When beta-cristobalite silica (I-42d, #122) is calculated with GGA-PBEsol, the cell volume per atom is 15.1 Å3/atom. Measurements on SiO2 (P3221) find a volume of 12.56 Å³/atom (diffraction).
When HgNa2O2 (I4/mmm, #139) (at p = 2.5 GPa) is calculated with PET-OMAD-S (machine-learned potential), the cell volume per atom is 14.7 Å3/atom. When HgNa2O2 (I4/mmm) at ambient pressure is measured, the volume is 15.58 Å³/atom (diffraction).
When TlI (thallium iodide) (Cmcm, #63) is calculated with r²SCAN, the cell volume per atom is 40.1 Å3/atom. Experimentally, TlI (Cmcm) has a volume of 38.86 Å³/atom (diffraction).
We ran LDA on GeSi (P-6m2, #187) and found that its cell volume per atom is 20.6 Å3/atom.
We ran revPBE on rock-salt MgSe (Fm-3m) and found that its cell volume per atom is 21.4 Å3/atom.
When hcp Cd (P63/mmc) (+1.5% biaxial strain in the (10-10) plane) is calculated with r²SCAN, the cell volume per atom is 22.2 Å3/atom. In experiments on unstrained Cd (P63/mmc), the volume is 21.59 Å³/atom (diffraction).
We ran PET-OMAD-S (machine-learned potential) on Be2STe (P-4m2, #115) and found that its cell volume per atom is 17.9 Å3/atom.
We ran GGA-PBE on Pd (palladium) and found that its cell volume per atom is 15.3 Å3/atom. Experimentally, Pd (Fm-3m) has a volume of 14.71 Å³/atom (diffraction).